| Formula | Symmetry | Case | Theory | Calculated bandgap energy [eV] | measured |
|---|---|---|---|---|---|
| RbKCl2 | P4/mmm | - | HSEsol | 6.56 | - |
| alumina | - | (100) slab, thickness ~12 Å, In replacing the outermost Al atoms | RPBE | 3.23 | - |
| lithium tetrafluoroaluminate | - | (110) slab, thickness ~9 Å, Cl replacing the outermost F atoms | DFT (PBEsol) | 5.26 | - |
| WMo2 | Cmcm | - | DFT-LDA | 0.00 | - |
| Sr2MgB2S6(100) | C2/m | film thickness 9.7 Å | DFT (PBE) | 1.60 | - |
| WMoO6 | Pmn2_1 | 2D form, 3-layer-thick film | r2SCAN0 | 3.36 | - |
| Cu3Au-type PtCu3(111) | - | film thickness 4.3 Å | DFT (r2SCAN) | 0.00 | bulk PtCu3 (ordered L1_2, Pm-3m): band gap 0 eV (metallic, no gap) |
| tetragonal AgI | P4/nmm | sheet, 2 layers | hybrid DFT (HSE06) | 2.70 | bulk AgI (phase not stated): band gap 2.8 eV (298 K) |
| Li2HfO3 | C2/m | - | HSE06@PBE | 5.93 | - |
| Zn3O2S(100) | Imm2 | film thickness 5.2 Å | HSE06@PBE | 3.30 | - |
| HfZrZn2 | P4mm | - | PW91 | 0.00 | - |
| YScAlN3 | Imm2 | - | DFT (PBE) | 0.61 | - |
| Ga2TeSe | Cm | 2D form, 2-layer-thick film | PBE+D3(BJ) | 0.81 | GaTe0.5Se0.5 (alloy, monoclinic, C2/m): band gap 1.8 eV (nanostructure, photoluminescence) |
| Hf2CN | P4/mmm | - | r2SCAN+rVV10 | 0.00 | - |
| GaAlNP(11-20) | P3m1 | film thickness 5.3 Å | DFT (PBEsol) | 1.01 | - |
| zirconium titanate | P2_1/m | - | PBE+U | 3.70 | ZrTiO4 (alloy, Pbcn): band gap 3.65 eV (diffuse reflectance at room temperature) |